Simulation summary

According to HSE06, magnesium aluminate spinel has a calculated band gap of 7.21 eV.
At the r2SCAN+U level, MgMoO4 (I4132) shows a calculated density of 3.60 g/cm³.
According to r2SCAN, the yttrium nitride Y8N7 (Fm-3m) has a 300 K resistivity of 8-nm-wide square nanowires calculated with the r²SCAN functional of 68.1 μΩ cm.
At the r2SCAN+U level, Tm2Cu(SO4)2(TeO3)2 (P-1) shows an atomic volume of 13.0 Å3/atom. Experimentally, it has a volume of 13.17 Å³/atom (298 K, diffraction).
According to r2SCAN+rVV10, LaAsSe (Pnma) has a shear elastic modulus of 41 GPa and an elastic modulus of 101 GPa.
At the r2SCAN level, MoRe3CN (P3m1) shows a magnetization M of 0.00 μB/atom.
According to r2SCAN, the Ti-Nb-In compound Ti2Nb2In (P4/nmm) has a ΔHf of -0.14 eV per atom.
According to r2SCAN, MgB2C (Cmcm) has a shear elastic modulus of 121 GPa and an elastic modulus of 290 GPa.
At the r2SCAN level, the copper magnesium sulfide Cu2MgS3 (Cc) shows a transparency bandwidth above the lowest plasmon energy of 0.08 eV, a spectral width of the hyperbolic region of 0.00 eV, a chroma C* of 53, a CIE 1976 lightness (L*) of 54, an a* (redness/greenness) of 32 and a CIELAB b* of 42.
According to strained cells' levels (r2SCAN, without spin-orbit coupling), the copper indium selenide CuIn3Se5 (P1) has an electron DP constant of 2.5 eV.
At the r2SCAN level, HfB (hafnium monoboride) (R-3m) shows a calculated density of 11.90 g/cm³, an energy above the convex hull of competing phases of 28 meV/atom, a cohesive energy of the solid of 7.05 eV per atom and a density of states at the Fermi energy of 0.30 per eV per atom. As measured, HfB (phase not stated) has a density of 12.8 g/cm³.
According to r2SCAN, from the optical spectrum, the zinc aluminum zirconium nitride ZnAl2Zr7N11 (Cm) (wavelength: 555, thickness: 200) has a plasma frequency of the conduction electrons of 2.15 eV.